DFT results

| Crystal | Space group | System | Functional | Remark | Result | measured |
|---|---|---|---|---|---|---|
| Mo2 N1 | R-3m, no. 166 | - | HSE06 | - | cell volume per atom 11.7 Å^3/atom | Mo2 N1 (I41/amd): volume = 11.76 Å³/atom (diffraction) |
| Cs4Cu3Ag | Pmm2 | +1% biaxial strain in the (001) plane | r²SCAN | without LO-TO splitting | highest Γ-point phonon frequency 206 cm^-1 | - |